* Sn3GeO8 (P-4m2), at 2.5 GPa: DD-r²SCANH calculated smallest valence-to-conduction band gap at the same k-point 4.941 eV
* Be₂OTe (P4̄m2): r²SCAN+D3(BJ) calculated electronic band gap 0.00 eV
* CuHfPtZn (F4̄3m): HSE06 stiffness matrix element C44 42.28 GPa, Poisson's ratio (Voigt–Reuss–Hill average) 0.417, polycrystalline longitudinal sound velocity 3.833 km s⁻¹, vt (polycrystal) 1.447 km s⁻¹, elastic Debye temperature θD 195.2 K
* BaCa₃Ge₄Zn₄ (C2/m): PBEsol density of states N(E) averaged over approximately EF ± 0.4 eV 0.257 states/eV per atom, G_VRH 36.47 GPa, Young's modulus E in the Hill approximation 88.63 GPa, largest normal-mode wavenumber at the simulation cell's Brillouin-zone center 235.1 cm-1, excess enthalpy over a mechanical mixture of P63/mmc BaZnGe and P63/mmc CaZnGe 14.49 meV/atom, Poisson's ratio (Voigt–Reuss–Hill average) 0.215
* Li₂O₂Sr (I4₁/amd): r²SCAN (remark: without LO-TO splitting) highest phonon wavenumber at q = 0 (without LO–TO splitting) 763 cm-1
* Au₃BiS₄ (I4̄2m): PBEsol (remark: without LO-TO splitting) highest phonon wavenumber at q = 0 (without LO–TO splitting) 283 cm-1
* MgSe (magnesium selenide) (P4₂/mnm), under biaxial strain of +1.6% in the (100) plane: r²SCAN+D3(BJ) volume per atom 26.6 Å^3/atom
* MgCd4Se5 (R3m), +1.2% biaxial strain in the (0001) plane: LDA (remark: doubtful: the cell isn't fully relaxed) E_strained − E_unstrained 2.206 meV/atom, mean biaxial stress (tension positive) 1.083 GPa
* Mg2LuNbO6 (R3): r²SCAN+D3(BJ) (remark: doubtful) effective mass of electrons 2.29 m₀
* NbRh (P4/mmm), under biaxial strain of +1.6% in the (100) plane: r²SCAN volume per atom 15.9 Å^3/atom [measured: unstrained NbRh (P4/mmm): volume 15.38 Å³/atom (diffraction)]
* B₂CdO₆Si (R3̄): MACE-MPA-0 (machine-learned potential) incompressibility 161 GPa
* D019 Ni₃Sn, under biaxial strain of -0.8% in the (0001) plane: PBEsol+DMFT calculated electronic band gap 0.00 eV [measured: unstrained Ni3Sn (P63/mmc): band gap 0 eV (metallic, no gap)]
* SbSc₂Te (P4/mmm): r²SCAN volume per atom 25.5 Å^3/atom
* InGa2AlO6 (R-3), at 2.5 GPa: r²SCAN lowest Γ-point phonon frequency excluding acoustic modes (imaginary reported as negative) 117.6 cm-1, mean phonon thermal conductivity κph at a temperature of 300 K 8.015 W/(m K), in-plane (⊥ c) lattice thermal conductivity at 300 K 8.339 W/(m K), average κL at 300 K (isotopically pure) 8.031 W/(m K)
* Be₂Se₅Zn₃ (R3m): PBEsol volume per atom 20.2 Å^3/atom
* ordered Ga₀.₆Al₀.₄Bi (C2): HSE06 volume per atom 32.1 Å^3/atom